Calculated properties

With GGA-PBEsol, we obtain for ordered In0.75Al0.125Ga0.125P (Pm) an atomic volume of 24 Å³ per atom. Calculations on Ga2AlAs2Sb (P3m1) with PET-OMat-S (machine-learned potential) yield an atomic volume of 26 Å³ per atom. With r²SCAN, we obtain for ordered Cd0.5Zn0.5S (P3m1) an atomic volume of 22 Å³ per atom. Measurements on Bi (R-3m) find a volume of 35.38 Å³/atom (diffraction). With GGA-PBE, we obtain for rhombohedral Bi an atomic volume of 37 Å³ per atom. With GGA-PBE, we obtain for Cd3Mg3S4Se2 (P3m1) an atomic volume of 26 Å³ per atom. As measured, Ag3VO4 (C2/c) has a volume of 14.55 Å³/atom (153 K, diffraction). With GGA-PBEsol, we obtain for α-Ag3VO4 an atomic volume of 14 Å³ per atom. With GGA-PBE, we obtain for TlBiSe2 (R-3m) an atomic volume of 31 Å³ per atom. Calculations on SrAl4 (I4/mmm) with GGA-PBEsol yield an atomic volume of 22 Å³ per atom.